{"compound": "tetralithium orthosilicate (Li4SiO4)", "space_group": "Cmcm", "observed": "Li4SiO4 (P21/m): formation enthalpy -543.2 kcal/mol (single crystal, 298 K)", "method": "r²SCAN", "ΔHf [eV per atom]": -2.5}
{"compound": "CaRh3B2", "space_group": "P6/mmm", "observed": "volume 12.98 Å³/atom (diffraction)", "method": "r²SCAN", "average volume per atom [Å3/atom]": 13}
{"compound": "KCu3O4", "space_group": "Cmmm", "method": "r²SCAN", "average volume per atom [Å3/atom]": 15}
{"compound": "Li2SiO3", "space_group": "Cmc21", "method": "PBE", "theoretical energy band gap [eV]": 5.2}
{"compound": "Np2Se4S", "space_group": "P2_1/m", "method": "r²SCAN", "ΔHf [eV per atom]": -1.5}
{"compound": "Y2NH3", "space_group": "P-3m1", "method": "r2SCANh", "theoretical energy band gap [eV]": 0.5}
{"compound": "Li2MnFeO4", "space_group": "C2/c", "method": "r2SCAN+U", "volumetric mass density [g cm⁻³]": 4.27, "energy above the convex hull of competing phases [meV per atom]": 30}
{"compound": "K3CoO4", "space_group": "Pnma", "method": "r2SCAN+U", "ΔHf [eV per atom]": -1.4}
{"compound": "lutetium oxychloride (LuOCl)", "space_group": "Pmmn", "method": "HSE06", "theoretical energy band gap [eV]": 6.7}
{"compound": "NaLi3SiS4", "space_group": "Aea2", "method": "r2SCANh", "theoretical direct gap Eg^dir [eV]": 4.93, "volumetric mass density [g cm⁻³]": 1.78, "energy above the convex hull of competing phases [meV per atom]": 17}
{"compound": "palladium metaarsenate (PdAs2O6)", "space_group": "P-31m", "method": "r2SCANh", "ΔHf [eV per atom]": -1.1}
{"compound": "K4Li2Y3H11", "space_group": "I4mm", "method": "PBE", "ΔHf [eV per atom]": -0.4}